Computed values

tetragonal C2 La3 Tl2 V3 (P-4m2, No. 115)
functional: PBE
density of electronic states g(E) within roughly 0.2 eV on either side of the Fermi level: 0.733 states/eV per atom
spin polarization near the Fermi level: 29.15 %

trigonal Mo1 S2 Se2 W1 (P3m1, No. 156), +1% biaxial strain in the (0001) plane
functional: GFN1-xTB (tight binding)
orientationally averaged effective hole mass (harmonic average): 0.629 m_0
E_strain: 2.201 meV per atom
average of the two in-plane principal stresses (tension taken as positive): 1.896 GPa

CrB-type YSi (Cmcm)
functional: PET-MAD-S 1.6 (machine-learned potential)
E_form: -0.92 eV per atom
observed: formation enthalpy = -135 kJ/mol (298 K)

orthorhombic C2 Mo3 (Pnma, No. 62), on the lattice of Cr3C2
functional: PBE
theoretical band gap Eg: 0.00 eV
observed: unstrained C2 Mo3 (phase not stated): band gap = 0 eV (metallic, no gap)

Cl1 Zr1, nanosheet, +1.6% biaxial strain in its plane
functional: PET-OMAD-S (machine-learned potential)
lowest optical-branch frequency at the BZ center (negative for an imaginary mode): 86.51 cm^-1

Re1 S1 Te1, nanosheet
functional: WC
density of electronic states g(E) within roughly 0.2 eV on either side of the Fermi level: 0.851 states/eV per atom

Ti2CuAl (P4/mmm)
functional: PBE
remark: doubtful: it includes the strain energy of another functional's geometry
E_form: -0.23 eV per atom

tetragonal O6 Sn1 Sr2 Zr1 (P4/mmm, No. 123)
functional: PBE
E_form: -2.74 eV per atom

L12 Ni3Fe
functional: LDA
magnetic moment per atom: 1.16 Bohr magnetons per atom
observed: saturation moment per atom = 1.183 μB (magnetic induction)

cubic W (Im-3m, No. 229)
functional: PBEsol
density of electronic states g(E) within roughly 0.2 eV on either side of the Fermi level: 0.453 states/eV per atom
average vF: 8.066 10⁵ m/s
VRH shear modulus G: 157.4 GPa
Young's modulus (Voigt–Reuss–Hill average): 406.4 GPa
c11: 548.1 GPa
c12: 212.9 GPa
observed: shear modulus = 150 GPa (approximate), Young's modulus = 407 GPa (wire), C11 = 523.27 GPa (bcc, single crystal, 300 K, adiabatic), C12 = 203 GPa (bcc, single crystal)

rhombohedral Ag1 Li1 Nb1 O6 Ta1 (R3, No. 146), on the lattice of NaLiTaNbO6
functional: HSE06@PBE
theoretical band gap Eg: 4.21 eV

hexagonal Re1 Se4 V1 (P-6m2, No. 187)
functional: LDA
density of electronic states g(E) within roughly 0.2 eV on either side of the Fermi level: 0.944 states/eV per atom
spin polarization near the Fermi level: 6.63 %
largest atomic spin magnetic moment: 0.219 μ_B